Calculated properties

QSGW gives B3 BeS (structure relaxed at the r²SCAN level) a theoretical minimum direct energy gap of 8.10 eV.

rev-vdW-DF2 predicts that ZB InAs has a single-crystal elastic constant C33 of 72.3 GPa, a single-crystal elastic constant C44 of 33.5 GPa and a single-crystal elastic constant C66 of 33.5 GPa. In the lab, InAs (F-43m) shows a C44 of 40 GPa (cubic, single crystal, 298 K, adiabatic).

HSE06+D3 gives Mo (space group Im-3m, #229) a volume of 14.9 Å³ per atom. Experiment gives it a volume of 15.57 Å³/atom (diffraction).

vdW-DF-cx predicts that benitoite-type TiBaSi3O9 has an isotropic shear modulus of 57.0 GPa, a Young's modulus of a randomly oriented polycrystal of 147 GPa, a polycrystalline Poisson's ratio ν of 0.287, a single-crystal elastic constant C11 of 185 GPa, a single-crystal elastic constant C12 of 66.0 GPa and a single-crystal elastic constant C13 of 81.5 GPa.

optB86b-vdW predicts that LuMnO3 (space group P63cm) has a net spin moment of 0.27 μB per atom.

DFT (r2SCAN) gives rhombohedral BiFeO3 (space group R3c) (remark: in its own antiferromagnetic order) a net spin moment of 0.00 μB per atom. As measured, BiFeO3 (perovskite) has a saturation moment per atom of 0.01 μB (in a saturating field, 5 K, weak ferromagnetism of canted antiferromagnet, epitaxial film, SQUID magnetometry).

hybrid DFT (HSE06) gives MoNa3O4Cl (space group P4/nmm, #129) (structure relaxed at the r²SCAN level) a theoretical energy band gap of 5.88 eV.

DFT (PBEsol) predicts that cubic MoNa2O4 has a unit-cell edge length a of 9.087 angstrom. In the lab, it shows a = 9.108 Å (spinel, 298 K).